First-principles data

Within r2SCAN+SOC, a (101̄0) slab of RhRu (P3̄m1) (9.3 Å film) is found to have a calculated VBM–CBM gap of 0.00 eV.

Within HSE, a (010) slab of Ni₂Sc₂Si (C2/c) (5.0 Å film) is found to have a calculated VBM–CBM gap of 0.00 eV.

Within AM05, a (010) slab of ordered In₀.₅Al₀.₅N (Pna2₁) (16.6 Å film) is found to have a calculated VBM–CBM gap of 1.48 eV. As measured, In0.5Al0.5N (alloy, wurtzite, P63mc) has an optical gap of 2.56 eV (film, sputtered on sapphire, degenerate n-type 10^20-10^21 cm-3, Burstein-Moss shifted).

A (010) slab of Co₂La₂Mg (Immm) (8.6 Å film) was studied in r2SCAN+rVV10, where its calculated VBM–CBM gap equals 0.00 eV.

A (001) slab of CuMgP (P4/nmm) (6.1 Å film) was studied in sX-LDA, where its calculated VBM–CBM gap equals 0.58 eV.

Within HISS, GaZr₂C (R3̄m) is found to have a calculated VBM–CBM gap of 0.00 eV.

Within HSE, the (100) surface of VAlO3 (P21/m) (9.8 Å film) (remark: not the ground state) is found to have a calculated VBM–CBM gap of 2.58 eV.

Lu₂Ge₂O₇ (C2/m) was studied in DD-RSH-CAM, where its calculated VBM–CBM gap equals 7.51 eV.

Within HSE, a thin film exposing the (100) face of Al₂Zn₂Ca (about 8 Å thick) is found to have a calculated VBM–CBM gap of 0.00 eV.

Within r²SCAN, a (100) slab of CoV₁₀ (C2/m) (10.4 Å film) is found to have a calculated VBM–CBM gap of 0.00 eV.

Zr₂HfS₅Te (P1) was studied in HSE06+D3, where its calculated VBM–CBM gap equals 1.38 eV.

Within HISS+SOC, a (001) slab of ScLaO₃ (P2₁/m) (19.2 Å film) is found to have a calculated VBM–CBM gap of 5.47 eV. When bulk ScLaO3 (Pnma) is measured, the band gap is 6.0 eV (onset of optical conductivity).

Within HSE, a free-standing 2D crystal of MnSeF (P3m1) (3 layers) is found to have a calculated VBM–CBM gap of 0.00 eV.

A (112̄0) slab of Pt₂YBaP₂ (P3̄m1) (8.2 Å film) was studied in WC, where its calculated VBM–CBM gap equals 0.00 eV.

Al₃Mo₄SiGe₄ (Imm2) was studied in HSE, where its calculated VBM–CBM gap equals 0.00 eV.

TaNa₂CsSe₄ (I4̄2m) was studied in B1WC, where its calculated VBM–CBM gap equals 3.00 eV.

A (101̄1) slab of Co₆ScGe₄Si₂ (P6/mmm) (3.7 Å film) was studied in GGA-PBEsol, where its calculated VBM–CBM gap equals 0.00 eV.

Within MS0, a (100) slab of AlAuNb (I4mm) (8.9 Å film) is found to have a calculated VBM–CBM gap of 0.00 eV.

Within vdW-DF-cx, the (101) surface of Ti5AlSb2 (I4/mcm) (9.2 Å film) is found to have a calculated VBM–CBM gap of 0.00 eV.

NaO₄I (C2/c) was studied in r²SCAN (remark: doubtful), where its calculated VBM–CBM gap equals 2.64 eV.

Within HSE, a thin film exposing the (001) face of Al₂MnGe (about 8 Å thick (on the ordered crystal's own axes), with Tl for the outermost Al) is found to have a calculated VBM–CBM gap of 0.00 eV.

Within HSE, a (010) slab of SrS₃ (Aea2) (8.1 Å film) is found to have a calculated VBM–CBM gap of 2.56 eV.

ordered Ga₀.₇₅Al₀.₂₅P₀.₂₅As₀.₇₅ (P3m1) was studied in HSE, where its calculated VBM–CBM gap equals 1.63 eV.

A (101) slab of ZnMg₂Ba₃ (P4/mmm) (11.7 Å film) was studied in r2SCAN+SOC, where its calculated VBM–CBM gap equals 0.00 eV.